First-principles data

| Compound | Symmetry | Case | Theory | Remark | Result | experiment |
|---|---|---|---|---|---|---|
| Sc$_3$La | Fm$\bar{3}$m, No. 225 | - | vdW-DF-cx | - | volume 26.3 Å³/atom | - |
| W2CoPt | Pmm2 | - | PBEsol | - | average DOS within approximately ±0.2 eV of the Fermi level 0.566 states/eV per atom; mean Fermi speed 4.443 10⁵ m/s | - |
| AlBN$_2$ | P3m1, No. 156 | +4.5% biaxial strain in the (0001) plane, other dimensions held | GW (G0W0 from LDA) | - | calculated lowest direct band-gap energy E$_{dir}$ 5.704 eV | - |
| Co$_2$PdNi$_4$ | R$\bar{3}$m, No. 166 | - | PBE | doubtful | formation enthalpy 0.06 eV atom⁻¹ | - |
| M-YTaO$_4$ | C2/c, No. 15 | - | PBE | - | ΔE (vs. C2/m phase) -47.95 meV atom⁻¹ | - |
| HfSTe | P6$_3$mc, No. 186 | - | PBE | doubtful | average DOS within approximately ±0.2 eV of the Fermi level 0.276 states/eV per atom | - |
| MgCo$_2$O$_3$ | Imm2, No. 44 | - | LDA | not the ground state | total magnetic moment per atom 1.00 μB/atom | - |
| In2PAs | P3m1 | -1.5% uniaxial strain along [0001] | LDA | doubtful: the gap is so narrow that the bands may be crossed or inverted | calculated energy gap 0.10 eV | - |
| Ga$_6$P$_3$As$_2$Sb | P1, No. 1 | - | PBEsol+D3 | - | orientationally averaged effective hole mass (harmonic average) 0.147 m_e | - |
| MgScSe$_2$I | I$\bar{4}$m2, No. 119 | - | LDA | - | volume 28.0 Å³/atom | - |
| 2H-WSe$_2$ | - | -1.2% biaxial strain in the (0001) plane | PBE+D3(BJ) | - | (0001) out-of-plane strain 0.487 % | - |
| WMo$_3$S$_6$Se$_2$ | Pm, No. 6 | +1% uniaxial strain along [010], other dimensions held | GLLB-SC | - | calculated lowest direct band-gap energy E$_{dir}$ 1.741 eV | - |
| CsCNS | Pnma, No. 62 | +1.2% shear strain between [010] and [001] | PBEsol | - | lowest zone-center optical phonon frequency (negative if imaginary) 28.67 cm-1; mean high-frequency relative permittivity 2.927; orientationally averaged refractive index in the long-wavelength limit 1.711 | - |
| Hf4SSe6Te | Pm | - | PBE+D3(BJ) | - | d$_{min}$(S–first shell) 2.538 Å; largest S–ligand distance in the first coordination shell 2.543 Å | - |
| cubic diamond (C) | - | - | optB88-vdW | - | shear modulus (VRH average) 500.4 GPa; isotropic Young's modulus in the Voigt–Reuss–Hill (VRH) scheme 1069 GPa; ΔE (vs. P63/mmc phase) -53.12 meV atom⁻¹; ν$_{VRH}$ 0.068; estimated Vickers hardness (empirical correlation) 75.56 GPa | shear modulus 533.4 GPa (diamond), Young's modulus 1000 GPa (diamond, 298 K), Poisson's ratio 0.07 (diamond, CVD), Vickers hardness 10000 kgf/mm² (diamond, natural) |
| Tl$_2$CdSnTe$_4$ | I$\bar{4}$2m, No. 121 | +1.5% uniaxial strain along [110] | MACE-MPA-0 (machine-learned potential) | - | volume 35.5 Å³/atom | unstrained Tl2CdSnTe4 (I-42m): volume 32.02 Å³/atom (175 K, diffraction) |
| SI$_2$ | P4$_2$/mnm, No. 136 | on the lattice of SeI2 | r2SCAN+D3(BJ) | - | calculated energy gap 1.06 eV | - |
| BiSbS$_3$ | C2, No. 5 | +3% biaxial strain in the (001) plane, other dimensions held | r2SCAN+D4 | - | orientationally averaged effective hole mass (harmonic average) 0.946 m_e; strain energy 5.294 meV atom⁻¹; mean in-plane stress σ$_∥$ (positive = tensile) 0.983 GPa | - |
| Mg2CdZnO4 | P4/mmm | - | r2SCAN | - | conduction-band effective mass 0.24 m_e | - |
| Ag$_5$CuGe$_2$ | Pmm2, No. 25 | on the lattice of Ag5CuSn2 | PBEsol | - | average distance from each atom to its closest neighbor 2.839 Å; mean bond length between the Ge site and its 12 nearest neighbours 2.912 Å | - |
| BaPbTi$_2$O$_6$ | Amm2, No. 38 | on the lattice of BaPbSn2O6 | PBE | - | conduction-band effective mass 1.27 m_e | - |
| Cu | - | - | PBE | - | C$_{44}$ 74.40 GPa; ν$_{VRH}$ 0.341; longitudinal wave speed c$_L$ in a polycrystal 4.788 km/s; v$_t$ (polycrystal) 2.353 km/s; Θ$_D$ (elastic) 341.9 K | C44 75 GPa (from elastic measurements), Poisson's ratio 0.33 (fcc, polycrystal), longitudinal speed of sound 4.6 km/s (plate (bulk) velocity), transverse speed of sound 2.3 km/s (298 K), Debye temperature 344 K (fcc) |
| Rb$_2$Cr$_2$Al$_2$O$_7$ | P$\bar{3}$m1, No. 164 | - | PBE+U | - | largest local magnetic moment (spin contribution) 2.910 Bohr magnetons | - |
| AuFeHf$_2$F$_{11}$ | C2/m, No. 12 | - | PBE+U | - | formation enthalpy -3.36 eV atom⁻¹ | - |
| La$_2$Ni$_3$Ga$_9$ | Cmcm, No. 63 | - | PBE | - | lattice parameter a 13.10 Å; b lattice parameter 7.605 Å; c 9.720 Å | - |
| Sr$_3$V$_2$O$_8$ | R$\bar{3}$m, No. 166 | +2.4% uniaxial strain along [0001] | PBEsol | - | mean transverse normal strain -0.875 % | - |
| 1T-FeCl$_2$ | P$\bar{3}$m1, No. 164 | started as C2/m | LDA (VWN) | - | total magnetic moment per atom 1.33 μB/atom | FeCl2 (R-3m): saturation moment per atom 1.467 μB (single crystal, in a saturating field, 4.2 K, saturation magnetisation above the metamagnetic transition) |
| SiP | - | two-dimensional (2D) nanosheet, -2% biaxial strain in its plane | PBEsol | - | valence band maximum below the vacuum level 5.61 eV | - |
| MnCl2 | R-3m | on the lattice of CoCl2 | rVV10 | - | shear modulus (VRH average) 17.09 GPa; isotropic Young's modulus in the Voigt–Reuss–Hill (VRH) scheme 45.49 GPa; C$_{11}$ 86.13 GPa; C$_{12}$ 36.68 GPa; C$_{13}$ 27.09 GPa; C$_{33}$ 59.44 GPa | - |
| L12 TiCo$_3$ | - | - | r2SCAN | doubtful | average DOS within approximately ±0.2 eV of the Fermi level 0.824 states/eV per atom; mean Fermi speed 2.823 10⁵ m/s; spin polarisation of the electronic states near the Fermi level -91.84 %; largest local magnetic moment (spin contribution) 1.277 Bohr magnetons | - |
| GaIn$_3$N$_4$ | P3m1, No. 156 | - | PBE | - | volume 15.0 Å³/atom | - |
| SrSiCO | P3m1, No. 156 | - | SevenNet-l3i5 (machine-learned potential) | - | lowest zone-center optical phonon frequency (negative if imaginary) -236.5 cm-1 | - |